{"compound": "tetragonal rutile VO₂", "system": "(100) surface, 9.2 Å film", "method": "PBE", "work function [eV]": 5.75, "lab value": "VO2 (P21/c): work function = 4.81 eV"}
{"compound": "ordered Mg₀.₂₅Cd₀.₅Hg₀.₂₅Se", "space_group": "#8", "system": "(010) surface, 4.3 Å film", "method": "PET-MAD-S 1.6 (machine-learned potential)", "surface energy [J/m²]": 0.31}
{"compound": "Ru5Rh2", "space_group": "C2/m", "system": "(100) surface, 8.8 Å film", "method": "r²SCAN+SOC", "remark": "doubtful: it includes the strain energy of another functional's geometry", "surface energy [J/m²]": 2.85}
{"compound": "ordered Cd₀.₅Zn₀.₅S", "space_group": "#156", "system": "(112̄0) surface, 7.9 Å film", "method": "PBE+D3(BJ)", "remark": "doubtful: it includes the strain energy of another functional's geometry", "surface energy [J/m²]": 0.50}
{"compound": "ordered In₀.₅Al₀.₅P₀.₇₅As₀.₂₅", "space_group": "#8", "method": "GFN1-xTB (tight binding)", "volume [Å³ per atom]": 23.6}
{"compound": "Mg4SSe3", "space_group": "R3m", "method": "HSE06", "theoretical smallest direct gap [eV]": 3.809}
{"compound": "ferroelectric LiNbO₃", "space_group": "#161", "system": "(112̄0) surface, 5.2 Å film", "method": "PBE", "theoretical smallest direct gap [eV]": 3.523, "lab value": "bulk LiNbO3 (R3c): smallest direct gap = 4.12 eV (optical absorption)"}
{"compound": "Fe1 Ni1 Pt2", "space_group": "#47", "method": "PBEsol", "lattice constant a [Å]": 2.676, "lattice constant b [Å]": 3.639, "lattice constant c [Å]": 5.384, "density [g/cm³]": 15.98, "mean distance to the nearest neighbour [Å]": 2.627, "shortest distance between two atoms [Å]": 2.624, "lab value": "Fe1 Ni1 Pt2 (ferronickelplatinum, P4/mmm): density = 15.39 g/cm³"}